First-principles data

1. Cu3Ni (C2/m), biaxially strained by +0.75% in the (001) plane: DFT (PBEsol) volume 11.1 Å³/atom
2. WHfCSi (R3m): revTPSS volume 14.0 Å³/atom
3. PTaO4 (Cmmm): DFT (PBE) volume 11.4 Å³/atom
4. TiZrBa2O6 (P4/mmm), under uniaxial strain of +2.4% in the [110] direction: DFT (PBE) volume 14.3 Å³/atom
5. WTa7 (Im-3m): DFT (PBE) volume 17.9 Å³/atom
6. Sn3Na (Pm-3m): DFT (LDA) volume 24.6 Å³/atom
7. selenium (Se) (P3_121): DFT (LDA) volume 23.1 Å³/atom; vs lab value: volume = 27.10 Å³/atom (diffraction)
8. Eu2FeF6 (Cmce): PBE+U volume 16.2 Å³/atom
9. α-zirconium (P6_3/mmc): DFT (PBEsol) volume 22.5 Å³/atom; vs lab value: volume = 23.28 Å³/atom (diffraction)
10. half-Heusler NiHfSi, biaxially strained by +3% in the (001) plane: SevenNet-0 (machine-learned potential) volume 16.8 Å³/atom
11. MnP-type platinum silicide, under uniaxial strain of +1% in the [001] direction: DFT (PBEsol) volume 15.0 Å³/atom; vs lab value: unstrained PtSi (Pnma): volume = 14.95 Å³/atom (diffraction)
12. anatase TiO2 (I41/amd): DFT (PBE) volume 11.7 Å³/atom; vs lab value: volume = 11.35 Å³/atom (298 K, diffraction)
13. Fe3La4O10 (I4/mmm): DFT (PBEsol) volume 11.9 Å³/atom
14. ZrHfN2 (P-6m2), under uniaxial strain of -1% in the [0001] direction: PET-MAD-S 1.6 (machine-learned potential) volume 11.7 Å³/atom
15. tetragonal copper iodide, under uniaxial strain of +2% in the [110] direction: optB88-vdW volume 26.9 Å³/atom; vs lab value: unstrained CuI (F-43m): volume = 27.74 Å³/atom (diffraction)
16. TlAsGe2N4 (I-4), under 4 GPa pressure: DFT (PBEsol) volume 13.3 Å³/atom